Simulation summary

With r²SCAN, we obtain for La2CoMnO6 in Pmma a net spin moment of 0.60 Bohr magnetons per atom. When La2CoMnO6 (P21/c) is measured, the saturation moment per atom is 0.568 μB (powder, 5 K, vibrating-sample magnetometry at 5 T).

With r²SCAN, we obtain for La2PoI4 in C2/m a net spin moment of 0.00 Bohr magnetons per atom.

With r²SCAN, we obtain for Co8Si in I4/mmm a net spin moment of 1.54 Bohr magnetons per atom.

With GGA-PBEsol, we obtain for W2Mo2TcN3 in P3m1 a net spin moment of 0.00 Bohr magnetons per atom.

Calculations on Cd2Nb2O7 in Fd-3m with r²SCAN yield a net spin moment of 0.00 Bohr magnetons per atom.

With HSE06+D3, we obtain for AlOF in Pmmn a net spin moment of 0.00 Bohr magnetons per atom.

Calculations on FeThI5Br in Cc with r²SCAN+U (remark: the magnetic order is undecided) yield a net spin moment of 0.00 Bohr magnetons per atom.

With r²SCAN+rVV10, we obtain for Li2HfI6 in R-3 a net spin moment of 0.00 Bohr magnetons per atom.

Calculations on VBr5 in C2/m with r²SCAN+D4 yield a net spin moment of 0.00 Bohr magnetons per atom.

With HSEsol, we obtain for AgBS2 in I-42d a net spin moment of 0.00 Bohr magnetons per atom.

With r²SCAN, we obtain for K5CuO2I2 in Pbam a net spin moment of 0.00 Bohr magnetons per atom.

With r²SCAN+U, we obtain for Tl4Ni7(PO4)6 in Cm (remark: the magnetic order is undecided) a net spin moment of 0.24 Bohr magnetons per atom.

With HSEsol, we obtain for TlGaF4 in P4/mbm a net spin moment of 0.00 Bohr magnetons per atom.

Calculations on Na2ZnO2 in Ibam with r²SCAN yield a net spin moment of 0.00 Bohr magnetons per atom.

Calculations on Ba2OBr2 in Ibam with r²SCAN+rVV10 yield a net spin moment of 0.00 Bohr magnetons per atom.

With r²SCAN+rVV10, we obtain for Sr3Tc2O7 in I4/mmm a net spin moment of 0.00 Bohr magnetons per atom.

Calculations on Zn2Os(CN)6 in P-31m with r²SCAN yield a net spin moment of 0.00 Bohr magnetons per atom.

With r²SCANh, we obtain for SrAg6O8 in Fm-3m a net spin moment of 0.04 Bohr magnetons per atom.

With r²SCAN+U+rVV10, we obtain for RbMnF4 in P-1 (remark: the magnetic order is undecided) a net spin moment of 0.67 Bohr magnetons per atom.

Calculations on MgP4 in C2/c with r²SCAN yield a net spin moment of 0.00 Bohr magnetons per atom.

Calculations on Li4SeO5 in I4 with r²SCAN yield a net spin moment of 0.00 Bohr magnetons per atom.

Calculations on LuOI in R-3m with r²SCANh yield a net spin moment of 0.00 Bohr magnetons per atom.

Calculations on (C2H6O)(Cl2) in Cm with r²SCAN+D4 yield a net spin moment of 0.00 Bohr magnetons per atom.

Calculations on KBaUTe3 in C2/m with GGA-PBE yield a net spin moment of 0.50 Bohr magnetons per atom.